Simulation summary

When a freestanding sheet of hexagonal ordered GaSe₀.₅S₀.₅ (space group P6₃mc, hexagonal) (4 ML) is calculated with SevenNet-0+D3(BJ) (machine-learned potential), the cleavage energy is 0.31 J/m2.

We ran DFT-LDA on a sheet of GeBi2Te4 (space group R-3m) (2 layers) and found that its electron affinity is 4.39 eV.

We ran PET-OMat-S (machine-learned potential) on the (110) surface of WMoSi4 (space group Cmme) (3.9 Å film) and found that its surface energy is 2.43 J/m2.

When a (110)-oriented surface of MgO (magnesia) (t_film = 7.5 Å) is calculated with PBE+D3(BJ), the ionization energy is 4.63 eV. In experiments on MgO (Fm-3m), the ionisation energy is 6.7 eV (MIES).

We ran HSE06@PBE on a (110)-oriented surface of orthorhombic Ta₂O₅ (tantalum(V) oxide) (space group Cmmm, orthorhombic) (t_film = 11.0 Å) and found that its calculated band gap is 4.24 eV. Experimentally, bulk Ta2O5 (Amm2) has a band gap of 4.0 eV (powder, diffuse reflectance).

We ran r2SCAN meta-GGA on a (110)-oriented cubic boron monoarsenide surface (t_film = 15.3 Å) and found that its surface energy is 1.60 J/m2.

We ran MACE-MPA-0 (machine-learned potential) on a (010)-oriented orthorhombic FeCoB₂ surface (space group Amm2, orthorhombic) (t_film = 4.3 Å) and found that its surface energy is 2.74 J/m2.

When trigonal Cs₃P₂Br₉ (space group P3̄m1, trigonal) is calculated with GGA-PBEsol, the formation energy is -1.17 eV/atom.

We ran GGA-PBE on rhombohedral Y₃GaO₆ (space group R3, rhombohedral) and found that its bulk modulus is 140 GPa.

When NaCl-type thorium monosulphide is calculated with GGA-PBEsol, the calculated band gap is 0.00 eV. In the lab, it shows a band gap of 0 eV (a metal, no gap).

When monoclinic Be₅ZnO₆ (space group Cm, monoclinic) is calculated with DFT-LDA, the calculated widest gap near the Fermi level is 4.594 eV and the calculated gap between filled and empty levels is 4.594 eV.

We ran GGA-PBEsol on monoclinic In₂Ga₃AlAs₆ (space group Cm, monoclinic) and found that its calculated gap between filled and empty levels is 0.150 eV.

When tetragonal Au₄CoCuSn₂ (space group I4mm, tetragonal) is calculated with MS2, the volume is 17.0 Å³/atom.

When a sheet of α-SnSe (space group Pnma) (2 layers) is calculated with DFT-LDA, the calculated band gap is 0.81 eV. Experiment gives SnSe (alpha phase monolayer, staggered black-phosphorus type, Pnma) a band gap of 2.12 eV (monolayer, film, 4.2 K, scanning tunneling spectroscopy).

We ran RPBE on Pb substituting for Al in MgScAlO4 (space group R3m) (1 in 4) (remark: doubtful) and found that its net spin moment of the cell is 0.124 μB and its largest spin moment on one atom is 0.027 μB.

We ran GGA-PBE on a (110)-oriented zircon-type lutetium vanadate surface (t_film = 5.0 Å) and found that its electron affinity is 4.59 eV.

When a (112̄0)-oriented trigonal InAlSbAs surface (space group P3m1, trigonal) (t_film = 19.7 Å) is calculated with r2SCAN+D3(BJ)-ATM, the surface energy is 0.63 J/m2.

When a (11-20) film of InN (about 7 Å thick, with Sc for the outermost In) is calculated with GGA-PBEsol, the electron affinity is 2.41 eV.

When a freestanding sheet of Ti₂N₂FBr is calculated with DFT-LDA (remark: doubtful), the ionization energy is 6.75 eV.

We ran r2SCAN meta-GGA on the point defect Sbᵢ× in half-Heusler ScNiSb (24-atom supercell, referenced to the pure elements) and found that its formation energy is 5.90 eV.

When Ag2Ta2S3Te3 (space group Amm2) is calculated with GGA-PBE, the formation energy is -0.38 eV/atom.

We ran r2SCAN meta-GGA on a neutral Mo vacancy in WMoO6 (space group P4/n) (32-atom cell) and found that its net spin moment of the cell is 6 μB.

When Si substituting for Al in Ga3AlO6 (space group R3) (1 in 4) is calculated with GGA-PBE, the lattice constant a is 5.020 Å, the lattice constant c is 13.54 Å, the mean distance from the doped site to its 6 nearest neighbours is 1.843 Å and the change in volume per atom is 1.030 %.

When the point defect Bi_Mg in orthorhombic KMgAs (space group Pmmn, orthorhombic) (biaxially strained by -3% in the ordered crystal's own (100) plane, 1 out of 8) is calculated with SevenNet-l3i5+D3(BJ) (machine-learned potential), the substitution energy is 2.04 eV.